Computed values

According to r²SCAN, GdIr$_{2}$ (space group No. 227) has an a-axis lattice constant of 7.565 Å. Experimentally, it has a = 7.55 Å (diffraction).

According to LDA, MnPt (space group No. 123) has an atomic volume of 13.5 Å³/atom. In the lab, it shows a volume of 13.79 Å³/atom (diffraction).

At the HSE06 level, BaHgSe$_{2}$ (space group No. 26) shows a ΔH$_{f}$ of -1.34 eV atom⁻¹.

At the HSE06+D3 level, zircon-type YVO$_{4}$ (remark: the highest polar mode's) shows a TO phonon frequency at Γ of 844 cm⁻¹.

At the r2SCAN+D3 level, CaC2 (space group I4/mmm) shows an a-axis lattice constant of 3.842 Å and a c-axis length of 6.375 Å. In experiments on CaC2 (I4/mmm), a = 3.87, c = 6.37 Å (C11, CaC2 type, form stable below 480 C).

According to r2SCAN+D4, RbAuCl4 (space group C2/c) has an atomic volume of 29.3 Å³/atom. When it is measured, the volume is 29.33 Å³/atom (diffraction).

According to HSE06+D3, Cs$_{2}$ZnGe$_{3}$Te$_{8}$ (space group No. 19) has a calculated minimum direct band gap of 1.10 eV. Experimentally, it has a band gap of 1.07 eV (orthorhombic).

According to r2SCANh, mullite-type BiMn$_{2}$O$_{5}$ has a calculated minimum direct band gap of 2.69 eV. As measured, it has a band gap of 1.2 eV (approximate value).